Formula & Symmetry & Case & Functional & Remark & Result & measured \\
\hline
Ru2Co3Au3 & P4mm & -1% uniaxial strain along [100] & DFT (PBEsol) & - & density of states within about 0.2 eV of the Fermi level 1.191 states/eV per atom; spin polarisation near the Fermi level -29.53 %; largest spin moment on one atom 1.738 μB; energy relative to the unstrained cell 0.518 meV/atom; uniaxial stress, positive in tension -1.046 GPa & - \\
K3LaBr6 & Fm-3m & - & DFT (PBEsol) & without LO-TO splitting & highest zone-center phonon frequency 185 cm⁻¹ & - \\
Ba2RuNbO6 & P4/mmm & - & DFT (PBEsol) & - & density 7.178 g/cm³; mean distance to the nearest neighbour 2.148 Å; lattice constant a 4.042 Å; lattice constant c 7.994 Å; mean distance from the Ru site to its 6 nearest neighbours 2.027 Å & - \\
ScAlBi2 & R-3m & - & LDA (VWN) & - & density of states within about 0.2 eV of the Fermi level 0.567 states/eV per atom; mean Fermi velocity 5.000 10⁵ m/s & - \\
Sr2TiVO6 & P4/mmm & [100]–[001] shear strain: +1.5% & r2SCAN meta-GGA & - & density of states within about 0.2 eV of the Fermi level 0.182 states/eV per atom; spin polarisation near the Fermi level 99.47 %; largest spin moment on one atom 0.982 μB; energy relative to the unstrained cell 0.999 meV/atom; shear stress 1.831 GPa & - \\
Ba2RuTaO6 & P4/mmm & - & DFT-LDA & - & density of states within about 0.2 eV of the Fermi level 0.390 states/eV per atom; spin polarisation near the Fermi level -7.50 %; largest spin moment on one atom 0.396 μB & - \\
ZnIn2Te4 & I-4 & - & PET-OMat-S (machine-learned potential) & - & volume 35.3 Å³ per atom & - \\
CdHgS2 & P3m1 & uniaxially strained by +2% along [0001], zero transverse strain & r2SCAN meta-GGA & - & computed smallest direct gap 0.397 eV & - \\
2H-WS2 & P63/mmc & - & rev-vdW-DF2 & - & elastic constant C33 52.10 GPa; elastic constant C44 17.42 GPa; Poisson's ratio (Hill average) 0.207 & - \\
YSc2In2N5 & Imm2 & - & DFT (PBEsol) & doubtful & hole mass (harmonic mean over directions) 0.368 m_e & - \\
Ti8C5 & R-3m & - & DFT-LDA & - & volume 11.8 Å³ per atom & - \\
Zn4SiIBr3 & P-43m & - & PET-OMat-S (machine-learned potential) & - & formation energy -0.13 eV per atom & - \\
YHfZr3AlN2 & P3m1 & at 10 GPa & DFT (PBEsol) & - & lattice constant a 3.164 Å; lattice constant c 14.94 Å; density 7.640 g/cm³; mean distance to the nearest neighbour 2.414 Å; shortest distance from N to its first shell of neighbours 2.185 Å; longest distance from N to its first shell of neighbours 2.243 Å & - \\
GaAlNP & Pmm2 & uniaxially strained by +1% along [100], zero transverse strain & DFT (PBE) & - & mean distance to the nearest neighbour 2.093 Å; shortest distance from N to its first shell of neighbours 1.988 Å; longest distance from N to its first shell of neighbours 2.098 Å & - \\
TiSi & Pm-3m & at 1.5 GPa & DFT (PBEsol) & - & volume 14.4 Å³ per atom & - \\
Ba2GaTaO6 & P4/mmm & +1.2% biaxial strain in the (100) plane & DFT (PBEsol) & without LO-TO splitting & highest zone-center phonon frequency 684 cm⁻¹ & - \\
HgZnSe2 & P-4m2 & - & r2SCAN+D3(BJ) & - & mean electron effective mass 0.04 electron masses & - \\
LiPt2S3 & R-3m & - & PET-OMAD-S (machine-learned potential) & - & lowest optical phonon at the zone centre (negative if imaginary) 74.69 cm⁻¹ & - \\
SnZrWS6 & P3m1 & on the lattice of SnZrWSe6 & r2SCAN+rVV10 & - & density of states within about 0.2 eV of the Fermi level 0.238 states/eV per atom & - \\
WP2 & Pa-3 & - & PET-OMAD-S (machine-learned potential) & - & volume 16.9 Å³ per atom & WP2 (Cmc21): volume = 14.64 Å³/atom (diffraction) \\
Nb2SSe3 & P3m1 & - & PBE+D3(BJ) & - & volume 20.6 Å³ per atom & - \\
WTaCAl & R3m & - & optB86b-vdW & doubtful: it includes the strain energy of another functional's geometry & formation energy -0.19 eV per atom & - \\
Rb2NiAs2 & Cmcm & - & DFT (PBE) & - & formation energy -0.40 eV per atom & - \\
tetragonal BaPbO3 & I4/mcm & - & DFT (PBEsol) & doubtful: the gap is so narrow that the bands may be crossed or inverted & computed smallest direct gap 0.087 eV & - \\